Calculations on Na2VS2F [C2/m] (at 16 GPa) with HSE (remark: doubtful: it relaxed to a cell whose proportions differ from the given one's by over 8%) yield a theoretical band gap of 1.27 eV.

With HSE06+BSE, we obtain for SnCaO3 [P4/mbm, No. 127] an optical reflectance for 589 nm light of 11.50 % and a n at 589 nm of 2.026.

Calculations on BaScAuTe3 [Cmcm] with r²SCAN yield a conduction-band effective mass of 0.78 m_e.

Calculations on LaKI4 [P4/mmm, No. 123] with PET-MAD-S 1.6 (machine-learned potential) yield an atomic volume of 43.2 Å³/atom.

Calculations on SrSbS4 [P-1, No. 2] ((001) in-plane biaxial strain of +3%) with r²SCAN (remark: doubtful) yield a directional harmonic mean hole mass ⟨1/mh*⟩⁻¹ of 1.543 m_e.

Calculations on Bi3SbSTe5 [R3m, No. 160] with PET-OMat-S+D3(BJ) (machine-learned potential) yield a C44 of 21.65 GPa and a νH of 0.294.

Calculations on PbZr2La [Cmcm, No. 63] with r2SCAN+SOC yield a density of electronic states g(E) within roughly 0.2 eV on either side of the Fermi level of 0.844 states/eV per atom.

With SCAN+rVV10, we obtain for HgSn2Pb2S5 [Cm, No. 8] ((001) plane strained biaxially by +1.5%, remaining dimensions unchanged) (remark: doubtful) a directional harmonic mean hole mass ⟨1/mh*⟩⁻¹ of 0.387 m_e.

With SCC-DFTB+LJ (tight binding), we obtain for C8H6S2 [P21/c, No. 14] a theoretical band gap of 2.69 eV.

Calculations on ZrCaTeO6 [P312, No. 149] with PET-OMat-S (machine-learned potential) yield a Hill shear modulus of 43.44 GPa, a Hill Young's modulus EH of 112.3 GPa, a C11 of 212.9 GPa, a C12 of 105.8 GPa, a C13 of 45.62 GPa and a C33 of 94.09 GPa.

With LMBJ, we obtain for Li2YScTe4 [P2/m] a directional harmonic mean hole mass ⟨1/mh*⟩⁻¹ of 0.361 m_e.

Calculations on L12 Pd3V (+1.5% uniaxial strain parallel to [001]) with BEEF-vdW yield a magnetic moment of 0.34 Bohr magnetons per atom.

With HSE, we obtain for GaV2C [P63/mmc, No. 194] ((0001) plane strained biaxially by +2%, remaining dimensions unchanged) a theoretical band gap of 0.00 eV.

Calculations on MoReS4 [P21/m] with r2SCAN+D3(BJ) yield a density of 6.262 g/cm^3, a mean NN distance of 2.382 angstrom, a cell parameter a of 5.682 angstrom, a b lattice parameter of 3.167 angstrom, a lattice parameter c of 12.17 angstrom and a lattice parameter β (conventional cell) of 96.53 °.

Calculations on NiPt7 [Fm-3m, No. 225] (-3% [111] uniaxial strain, lateral dimensions fixed) with HSE yield a density of electronic states g(E) within roughly 0.2 eV on either side of the Fermi level of 0.559 states/eV per atom, a spin polarization near the Fermi level of -3.83 % and a largest local magnetic moment (spin contribution) of 1.506 Bohr magnetons.

Calculations on La2PdZnAs2O2 [P-4m2] with GGA-PBEsol yield a density of electronic states g(E) within roughly 0.2 eV on either side of the Fermi level of 0.440 states/eV per atom.

Calculations on Bi2S3 [P31c, No. 159] ((0001) in-plane biaxial strain of +1.6%) with HSE yield a cell parameter a of 9.460 angstrom, a lattice parameter c of 7.114 angstrom, a density of 6.194 g/cm^3, a mean NN distance of 2.548 angstrom, a d_min(S–first shell) of 2.519 angstrom and a strain perpendicular to the (0001) plane of -0.228 %. In the lab, unstrained Bi2S3 (bismuthinite, stibnite type, Pnma) shows a density of 6.8081 g/cm³ (299 K, X-ray diffraction).

Calculations on NiPtTi2Si2 [R3m, No. 160] with BLYP yield a ΔHf of -0.80 eV atom⁻¹.

With r²SCAN, we obtain for Nb3TiSi2Sn2 [P3m1, No. 156] a B0 of 128 GPa.

With HSE, we obtain for AlGa7As2Sb6 [Pm, No. 6] a theoretical direct gap Eg,dir of 0.432 eV.

With PET-OMat-S (machine-learned potential), we obtain for ε-NbN [P63/mmc, No. 194] an atomic volume of 11.1 Å³/atom. As measured, NbN (Fm-3m) has a volume of 10.52 Å³/atom (diffraction).

With optB86b-vdW, we obtain for C6H4BClF3NO2 [C2/c, No. 15] a theoretical band gap of 3.85 eV.

With r2SCAN+D3(BJ), we obtain for VReSe4 [Cm] (at 2 GPa) a cell parameter a of 12.71 angstrom, a b lattice parameter of 3.227 angstrom, a lattice parameter c of 5.787 angstrom, a density of 7.924 g/cm^3, a mean NN distance of 2.472 angstrom and a d_min(Se–first shell) of 2.429 angstrom.

Calculations on MgHg2PbTe4 [R3m, No. 160] with DFT-LDA (remark: doubtful) yield a directional harmonic mean hole mass ⟨1/mh*⟩⁻¹ of 0.215 m_e.